Computed values

Within r2SCAN+rVV10, Fe2B3 (space group Cmcm) is found to have an E_form of -0.10 eV per atom.
MgCdGe2As4 (space group P1) was studied in GGA-PBEsol (remark: doubtful: the gap is so narrow that the bands may be inverted), where its conduction-band effective mass equals 0.03 m0.
Fr3RbBrCl3 (space group Amm2) was studied in GGA-PBEsol, where its lowest zone-center optical phonon frequency (negative if imaginary) equals 23.08 cm^-1, its ε_∞ (isotropic average) equals 2.617, its photon energy at which the absorption coefficient reaches 10 μm⁻¹ equals 5.237 eV, its R(589 nm) equals 7.273 %, its refractive index n (λ = 589 nm) equals 1.739 and its k (589 nm) equals 0.000.
Within r²SCAN, Nb4CoPtAl6 (space group P-3m1) (-0.8% equibiaxial strain in (0001)) is found to have an a-axis length of 5.114 Å, a c of 7.922 Å, a calculated density of 7.288 g/cm³, an average nearest-neighbor distance of 2.570 Å, a shortest bond length from Al to its first coordination sphere of 2.422 Å and a first-shell Al bond distance (max.) of 2.990 Å.
Measurements on ZnGa2GeN4 (alloy, P63mc) find a band gap of 3.02 eV. Within WC, ZnGa2GeN4 (space group I-42m) is found to have a calculated E_g^dir of 1.635 eV.
Within r²SCAN, IrPtGe2Si2 (space group R-3m) (+2.4% equibiaxial strain in (0001)) is found to have a DOS within ~0.2 eV of E_F of 0.222 states/eV per atom and a mean in-plane stress σ_∥ (positive = tensile) of 4.473 GPa.
Within GGA-PBEsol, HgMoIr2 (space group P4/mmm) is found to have a lowest zone-center optical phonon frequency (negative if imaginary) of 69.45 cm^-1.
Within HSE, Fe3Se3S (space group R-3m) is found to have a total magnetic moment per atom of 1.71 Bohr magnetons per atom.